| Formula | Symmetry | System | Functional | Remark | Result | observed |
|---|---|---|---|---|---|---|
| Rh4NiCu | P3m1 | -2.4% uniaxial strain along [0001] | DFT-r2SCAN | - | net magnetic moment 0.67 μB/atom | - |
| ordered Sn0.25Ge0.75Se0.75Te0.25 | No. 6 | +2.4% biaxial strain in the (001) plane, other dimensions held | rev-vdW-DF2 | - | hole mass (harmonic mean over directions) 0.437 m_e; energy relative to the unstrained cell 6.570 meV/atom; mean in-plane stress, positive in tension 1.674 GPa | - |
| rock-salt ZrC | No. 225 | - | PET-OMat-S (machine-learned potential) | without LO-TO splitting | highest zone-center phonon frequency 360 cm-1 | zone-centre TO phonon = 13 THz, or 434 cm⁻¹ (zone-centre optical mode, TO and LO not distinguished) |
| ordered Mg0.5Zn1.5PbTe3 | No. 156 | - | DFT-HSE06 | - | volume 34.9 Å³/atom | - |
| Sr2GeO2S2 | C2/m | - | DFT-r2SCAN | doubtful | hole mass (harmonic mean over directions) 1.160 m_e | - |
| YCu2Si | No. 63 | - | DFT-PBEsol | - | volume 15.8 Å³/atom | - |
| Ba4As2S | No. 227 | - | r2SCAN-L | - | formation energy -1.49 eV/atom | - |
| Sc2TiO | No. 194 | - | DFT-r2SCAN | - | volume 16.0 Å³/atom | - |
| Pd2Au5AgHg | P-1 | P-1 order with 100% unlike pairs | DFT-PBEsol | - | volume 16.7 Å³/atom | - |
| ScRhPtSn | I-4m2 | +3% biaxial strain in the (110) plane | DFT-r2SCAN | - | density of states within about 0.2 eV of the Fermi level 0.420 states/eV per atom; mean Fermi velocity 2.883 10⁵ m/s; energy relative to the unstrained cell 30.65 meV/atom; mean in-plane stress, positive in tension 9.353 GPa | - |
| ordered CdBe2Se1.5S1.5 | No. 1 | - | M06-SX | - | theoretical band gap 3.69 eV | - |
| Na2GeBr3Cl2I | No. 8 | - | DFT-r2SCAN | - | theoretical smallest direct gap 1.238 eV | - |
| Nb3WFe2 | No. 123 | spins alternating (100) planes | DFT-r2SCAN | - | net magnetic moment 0.00 μB/atom | - |
| ordered Ge0.9Sn0.1 | No. 82 | -1.6% biaxial strain in the (001) plane | DFT-HSE06 | - | theoretical band gap 0.68 eV | Ge0.9Sn0.1 (alloy, Fd-3m): smallest direct gap = 0.53 eV (film, 59 nm, 82 K, photovoltage spectroscopy) |
| Zn2HgO3 | No. 12 | - | MACE-MPA-0 (machine-learned potential) | - | formation energy -0.94 eV/atom | - |
| AuIn | Pnma | +3.6% uniaxial strain along [100], other dimensions held | MACE-MPA-0 (machine-learned potential) | - | energy relative to the unstrained cell 6.238 meV/atom; uniaxial stress, positive in tension 2.390 GPa | - |
| Na2AlBO4 | No. 82 | - | TASK | - | theoretical smallest direct gap 7.662 eV | - |
| ZrPtNi3Pd | No. 8 | Cm order with 33% unlike pairs | EAM (force field) | - | energy relative to the R3m order -10.84 meV/atom | - |
| RhPtAl2 | No. 225 | - | HSE12s | - | density of states within about 0.2 eV of the Fermi level 0.491 states/eV per atom; mean Fermi velocity 6.827 10⁵ m/s | - |
| C14H8S2 | P21/c | - | r2SCAN+D3(BJ) | doubtful: two programs disagree under rVV10 | lattice constant c 7.876 Å | a = 11.809, b = 5.854, c = 7.96 Å (single crystal, 123 K, single-crystal X-ray diffraction, on the paper's own axes) |
| NbWMo2 | No. 225 | - | DFT-PBEsol | - | volume 15.8 Å³/atom | - |
| VZnGa | No. 194 | at 1.5 GPa | PBEsol+D3(BJ)-ATM | - | volume 13.2 Å³/atom | - |
| MgZn2Te3 | No. 8 | - | MACE-MPA-0 (machine-learned potential) | - | energy relative to the Cc order 2.907 meV/atom | - |
| MgPb3Sn2Se6 | No. 156 | +2% uniaxial strain along [11-20], other dimensions held | DFT-HSE06 | - | theoretical smallest direct gap 0.445 eV | - |